First-principles data

Task: estimate the DFT-LDA result for hexagonal zinc sulfide (P63/mmc).
Answer: volume 16 Å³ per atom
Experiment gives ZnS (10-layer polytype, P63mc) a volume of 19.76 Å³/atom (diffraction).

Task: estimate the DFT (PBEsol) result for monoclinic HfSi2O6 (C2).
Answer: mean electron effective mass 0.54 electron masses

Task: estimate the DFT (PBEsol) result for hexagonal NbWMoC3 (P-6m2) (P-6m2 order with 0% unlike pairs).
Answer: density of states within about 0.4 eV of the Fermi level 0.366 states/eV per atom

Q: What does DFT (PBEsol) give for LuAgV4O12 (P-1) (+1% biaxial strain in the (001) plane, other dimensions held)?
A: The energy relative to the unstrained cell is 1.181 meV/atom and the mean in-plane stress, positive in tension is 1.349 GPa.

Q: What does HSE06@PBE give for 3R-MoSSe (R3m) (-1% biaxial strain in the (0001) plane)?
A: The calculated band gap is 1.1 eV.
Measurements on MoSSe (P3m1) find an optical gap of 1.68 eV (film, 1 layer, photoluminescence).

Task: estimate the MS2 result for orthorhombic GaB4As5 (Imm2) (at 0.5 GPa).
Answer: calculated smallest direct gap 0.737 eV

Q: What does DFT (PBEsol) give for orthorhombic HfNb3O8 (Pmmm) (+1.6% biaxial strain in the (001) plane)?
A: The density of states within about 0.4 eV of the Fermi level is 0.491 states/eV per atom, the energy relative to the unstrained cell is 9.573 meV/atom and the mean in-plane stress, positive in tension is 8.101 GPa.

Q: What does DFT (PBE) give for FeO (Fm-3m) (started as I4/mmm)?
A: The density of states within about 0.2 eV of the Fermi level is 0.624 states/eV per atom, the mean Fermi velocity is 3.147 10⁵ m/s, the spin polarisation near the Fermi level is -95.82 % and the largest spin moment on one atom is 3.585 μB.
In the lab, FeO (Fm-3m) shows an ordered moment of 4.03 μB (for Fe, for the composition Fe₀.₉₉O, at 8 K, by neutron diffraction, on a powder).

Task: estimate the DFT-LDA result for tetragonal copper zinc germanium selenide (I-4) (-3% biaxial strain in the (100) plane).
Answer: lattice constant c 10.62 Å, density 5.974 g/cm³, mean distance to the nearest neighbour 2.342 Å, shortest distance from Ge to its first shell of neighbours 2.385 Å, longest distance from Ge to its first shell of neighbours 2.385 Å and strain normal to the (100) plane 3.691 %
Experimentally, unstrained Cu2ZnGeSe4 (tetragonal) has a density of 5.5 g/cm³. Experimentally, unstrained Cu2ZnGeSe4 (I-4) has a = 5.607, c = 11.04 Å (powder XRD).

Task: estimate the DFT (PBE) result for hexagonal SnGe (P63mc) (-1.2% biaxial strain in the (11-20) plane).
Answer: calculated band gap 0.0 eV

Q: What does DFT (PBE) give for orthorhombic Pb2SnTiO6 (Imm2)?
A: The hole mass (harmonic mean over directions) is 0.703 m_e.

Task: estimate the GFN1-xTB (tight binding) result for rhombohedral GeSi7 (R3m) (+1% biaxial strain in the (0001) plane).
Answer: hole mass (harmonic mean over directions) 0.297 m_e, energy relative to the unstrained cell 2.418 meV/atom and mean in-plane stress, positive in tension 1.704 GPa